When CsKTcO4 in P21/m is calculated with HSE, the largest sphere-integrated Tc moment magnitude is 0.42 μB.
When KCm(NH2)4 in C2/c, #15 is calculated with r²SCAN, the number of 2p electrons per nitrogen atom in filled states is 4.3, the occupied N 2p band center relative to the valence band maximum is -3.13 eV, the number of 1s electrons per hydrogen atom in filled states is 0.4 and the occupied H 1s band center relative to the valence band maximum is -5.99 eV.
We ran r²SCAN on alpha-elemental uranium and found that its interband ε2 at 3 eV is 29 and its interband ε2 at 5 eV is 14.
When Ga2Zn15La2 in R-3m, #166 is calculated with r²SCAN, the width of the hyperbolic region is 0.00 eV and the absorptive part ε2 of the interband dielectric function averaged from 800 to 2500 nm is 51.
We ran r²SCAN on V4AuSiC2 in P-6m2 and found that its mean atomic volume is 11.8 Å³ per atom.
We ran r²SCAN on YRh2GaGe in I4mm and found that its resistivity–mean free path product along the worst axis is 20.1 ×10⁻¹⁶ Ω m².
We ran r²SCAN+rVV10 on CdLiCs2Sb2 in Ibam, #72 and found that its Li quadrupolar coupling magnitude is 0.066 MHz, its highest Li NQR frequency is 0.036 MHz, its electric field gradient Vzz at Cd is -2.28 ×10²¹ V/m², its asymmetry parameter of the electric field gradient at Cd is 0.17, its electric field gradient Vzz at Sb is -8.03 ×10²¹ V/m² and its asymmetry parameter of the electric field gradient at Sb is 0.51.
When RhK3Cl6 in P21/c, #14 is calculated with r²SCAN+rVV10, the average Bader volume per K atom is 20.7 Å3, the average Bader volume per Rh atom is 13.3 Å3 and the average Bader volume per Cl atom is 29.8 Å3.
When Ca3RhSn in Fmmm is calculated with r²SCAN, the computed band gap is 0.00 eV.
When Fe6CoPd in R-3m is calculated with r²SCAN, the L* is 81, the colour parameter a* is -3, the CIE b* is 5 and the C* is 6.
We ran r²SCAN on GaPdLa4 in C2/c, #15 and found that its interband ε2 at 0.5 eV is 89, its interband ε2 at 0.75 eV is 65, its interband ε2 at 1 eV is 49, its interband ε2 at 1.25 eV is 38, its interband ε2 at 1.5 eV is 32 and its interband ε2 at 2 eV is 22.
When NbPdP2 in Pnma is calculated with r²SCAN, the electric field gradient Vzz at Nb is 1.79 ×10²¹ V/m², the asymmetry parameter of the electric field gradient at Nb is 0.73, the Nb quadrupolar coupling magnitude is 13.9 MHz and the highest Nb NQR frequency is 2.21 MHz.
When Sn2AlNb5 in I4/mcm, #140 is calculated with r²SCAN, the number of 4d electrons per niobium atom in filled states is 4.3, the occupied Nb 4d band centre relative to EF is -2.00 eV, the number of 3p electrons per aluminum atom in filled states is 2.2, the occupied Al 3p band centre relative to EF is -2.92 eV, the number of 5s electrons per tin atom in filled states is 1.2 and the occupied Sn 5s band centre relative to EF is -8.34 eV.
When PuO2H2Cl in P21/m, #11 is calculated with r²SCAN+U, the formation energy relative to the convex hull is 0.0 meV atom⁻¹ and the density is 6.83 g/cm³.
When K4P21I in Cmcm is calculated with r²SCAN+rVV10, the mean atomic volume is 26.1 Å³ per atom. In the lab, it shows a volume of 26.26 Å³/atom (diffraction).
We ran r²SCAN on CaPtCd2 in Pnma and found that its interband ε2 at 3 eV is 8.9 and its interband ε2 at 5 eV is 4.1.
We ran HSE on aluminium monosulfide in Pnnm, #58 and found that its computed band gap is 2.58 eV.
When RbCsSeO3 in P-3m1, #164 is calculated with r²SCAN, the heat of formation is -1.60 eV/atom.
When ZnSr2H6 in P-3m1, #164 is calculated with r²SCAN, the electric field gradient Vzz at Sr is -0.68 ×10²¹ V/m², the asymmetry parameter of the electric field gradient at Sr is 0.00, the Sr quadrupolar coupling magnitude is 5.03 MHz, the highest Sr NQR frequency is 0.839 MHz, the electric field gradient Vzz at Zn is 1.37 ×10²¹ V/m² and the asymmetry parameter of the electric field gradient at Zn is 0.00.
We ran r²SCAN on PdNi5Sc6 in Cmmm, #65 and found that its width of the hyperbolic region is 0.00 eV and its absorptive part ε2 of the interband dielectric function averaged from 800 to 2500 nm is 11.
We ran r²SCAN+rVV10 on La4YTe5 in I4/m and found that its position of the reflectivity dip is 480 nm and its minimum reflectance of the dip is 11 %.
When MnAgP2S6 in C2, #5 is calculated with r²SCAN+rVV10, the number of 4d electrons per silver atom in filled states is 9.8, the occupied Ag 4d band center relative to the valence band maximum is -3.27 eV, the number of 3d electrons per manganese atom in filled states is 5.3, the occupied Mn 3d band center relative to the valence band maximum is -3.27 eV, the number of 3p electrons per phosphorus atom in filled states is 2.9 and the number of 3p electrons per sulfur atom in filled states is 4.6.
When C6H14Mn2N2O10P2 in P21/c, #14 is calculated with r²SCAN+rVV10, the computed band gap is 2.07 eV.
When alpha-MnS in Fm-3m is calculated with r²SCAN, the shear modulus of elasticity is 47.7 GPa, the E-modulus is 120 GPa, the Poisson coefficient is 0.26, the density is 4.19 g/cm³, the incompressibility K is 83.9 GPa and the universal anisotropy index (5G_V/GR + KV/KR − 6) is 0.00. Experimentally, MnS (Fm-3m) has a density of 3.99 g/cm³ (cubic, theoretical density) and a bulk modulus of 81 GPa (alabandite, isothermal, static compression).
When CoGa2F9 in C2/m is calculated with r²SCAN+U shifted to the HSE06 gap, the index of refraction for b-polarized light (589 nm) is 1.47, the 589 nm refractive index for polarization 36° off the c-axis is 1.47 and the index of refraction at 589 nm along a principal axis tilted 37° from a is 1.53.
When monoclinic manganese gallium sulfide is calculated with r²SCAN, the slope of Eg versus pressure is 29.1 meV/GPa, the computed dE_g/d ln V is -1.26 eV, the computed rate of change of the minimum vertical gap with the natural logarithm of volume is -1.08 eV, the volume scaling exponent of the magnetic moment is 0.11 and the incompressibility K is 43.4 GPa.
We ran r²SCAN on Au4Ta in I4/mmm, #139 and found that its absorption cross section per unit volume of a small sphere in water from 400 to 700 nm is 20 μm²/μm³ and its absorption cross section per unit volume of a small sphere in water from 700 to 1350 nm is 3.7 μm²/μm³.
When La3Ir3Ga in Cmcm is calculated with r²SCAN, the electronic density of states at the Fermi level N(EF) is 0.45 per eV per atom.
We ran r²SCAN on Mg15Ca in P-6m2, #187 and found that its real part of the relative permittivity at 633 nm is -26 and its Im(ε) at 633 nm is 7.9.
We ran r²SCAN on Ir3Rh2Mo4 in C2/m, #12 and found that its electronic density of states at the Fermi level N(EF) is 0.75 per eV per atom.
We ran HSE on strontium tetraborate in Pmn21, #31 and found that its computed band gap is 9.22 eV. When it is measured, the optical gap is 10.33 eV (orthorhombic Pmn21, optical absorption edge).
We ran r²SCAN on Pt2Rh8Cr in C2/m, #12 and found that its electric field gradient Vzz at Cr is -0.40 ×10²¹ V/m², its asymmetry parameter of the electric field gradient at Cr is 0.41, its Cr quadrupolar coupling magnitude is 1.44 MHz and its highest Cr NQR frequency is 0.740 MHz.